Computed values

Al4GaN4As (space group I-4m2) was studied in DFT (r2SCAN), where its a equals 3.268 Å, its c-axis lattice parameter equals 23.38 Å, its mass density equals 4.104 g/cm³, its average nearest-neighbor distance ⟨dNN⟩ equals 1.970 Å, its shortest As–neighbor distance in the first coordination shell equals 2.353 Å and its longest As bond length in the first coordination shell equals 2.353 Å.

Ir2GeB2 (space group I4/mmm) was studied in RPA@r2SCAN, where its E_f equals -0.1 eV per atom.

Within PET-MAD-S 1.6 (machine-learned potential), Zr3Mo13 (space group Amm2) is found to have a mean atomic volume of 17 A^3/atom.

Pb7S3Se3Te (space group R3m) was studied in DFT (r2SCAN) (remark: doubtful), where its CBM effective mass equals 0.18 m_e.

Zr3Co3Zn2Hg (space group Ama2) (Pm order with 67% unlike pairs) was studied in DFT (r2SCAN), where its net spin moment equals 0.2 Bohr magnetons per atom.

C5H5Cl3Ti (space group P2_1/m) (at 0.5 GPa) was studied in DFT (r2SCAN), where its orientationally averaged effective hole mass (harmonic average) equals 3.545 m_e.

Within DFT (PBEsol), SnAg2SbBi2 (space group Cm) is found to have a mass density of 9.037 g/cm³, an average nearest-neighbor distance ⟨dNN⟩ of 2.911 Å, an a of 8.312 Å, a b of 4.863 Å, a c-axis lattice parameter of 8.453 Å and an interaxial angle β in the conventional cell of 109.9 °.

Cs2FeF6 (space group P-3m1) (spins alternating (10-10) planes) was studied in HSE12s, where its largest local spin magnetic moment μ_spin equals 3.844 μ_B.

Sr2ZrO2S2 (space group I4/mmm) was studied in mBJ, where its computed direct gap Eg,dir equals 3.231 eV.

MnFeCo3Ni3 (space group P4mm) was studied in DFT (PBEsol), where its mean atomic volume equals 11 A^3/atom.

Within HISS, Rb2FeSe2 (space group Ibam) (remark: doubtful: it relaxed to a cell whose proportions differ from the given one's by over 8%) is found to have a computed bandgap of 2.2 eV.

Within SCAN, Ni3Cd (space group I4/mmm) (on the lattice of Ni3Ga) is found to have a net spin moment of 0.3 Bohr magnetons per atom.

In experiments on unstrained CH7N7O4 (Pc), the volume is 9.59 Å³/atom (293 K, diffraction). CH7N7O4 (space group Pc) (+2.4% biaxial strain in the (001) plane) was studied in PET-OMAD-S+D3(BJ) (machine-learned potential), where its mean atomic volume equals 9 A^3/atom.

Within DFT (PBEsol), La3RhAl3Sn2 (space group P-62m) is found to have an E_f of -0.7 eV per atom.

Within DFT (PBEsol), BiSbO2Se (space group Cmmm) (-1.5% biaxial strain in the (001) plane) is found to have a mean atomic volume of 17 A^3/atom.

Within DFT (PBEsol), NiAg3 (space group P4/nmm) is found to have a mass density of 10.54 g/cm³, an average nearest-neighbor distance ⟨dNN⟩ of 2.674 Å, an a of 2.846 Å, a c-axis lattice parameter of 14.87 Å and an average Ag-site bond length (first coordination sphere) of 2.838 Å.

Within hybrid DFT (HSE06), ordered AlP0.5As0.5 (space group R3m) (-2.4% biaxial strain in the (10-10) plane, other dimensions held) is found to have a computed direct gap Eg,dir of 2.836 eV, a ΔE vs. the undeformed cell of 20.13 meV atom⁻¹ and an avg. in-plane stress (+ = tension) of -5.452 GPa.

CaAu5 (space group P6/mmm) was studied in DFT (r2SCAN), where its bulk elastic modulus equals 112 GPa.

Within MACE-MPA-0 (machine-learned potential), Ta3NbO5 (space group Cm) (remark: doubtful: it relaxed to a cell whose proportions differ from the given one's by over 8%) is found to have an E_f of -2.0 eV per atom.

Within PET-OMAD-S (machine-learned potential), BeCu2TiSe4 (space group I-42m) is found to have a mean atomic volume of 20 A^3/atom.

In experiments on NiSe2 (Pa-3), the density is 6.7948 g/cm³ (300 K). NiSe2 (space group P63/mmc) was studied in r2SCAN+rVV10, where its mass density equals 6.312 g/cm³, its average nearest-neighbor distance ⟨dNN⟩ equals 2.395 Å, its a equals 3.482 Å, its c-axis lattice parameter equals 10.86 Å and its minimum distance from Ni to any other atom equals 2.395 Å.

Within hybrid DFT (HSE06), B7N4P3 (space group I-4m2) (+2% uniaxial strain along [100]) is found to have a computed direct gap Eg,dir of 1.466 eV, a ΔE vs. the undeformed cell of 5.279 meV atom⁻¹ and a stress along the uniaxial loading direction (positive for tension) of 10.63 GPa.

When unstrained Na2CrO4 (Cmcm) is measured, the refractive index is 1.765 (powder, at 589 nm, least principal value, grain immersion in white light). Within DFT (PBEsol), Na2CrO4 (space group R-3) (+1% biaxial strain in the (0001) plane, other dimensions held) is found to have an average high-frequency dielectric constant of 2.613, an orientationally averaged refractive index in the long-wavelength limit of 1.617 and an optical anisotropy Δn (ne − no) of 0.001.

In2CN2O2 (space group P6_3/mmc) was studied in DFT (r2SCAN), where its CBM effective mass equals 0.41 m_e.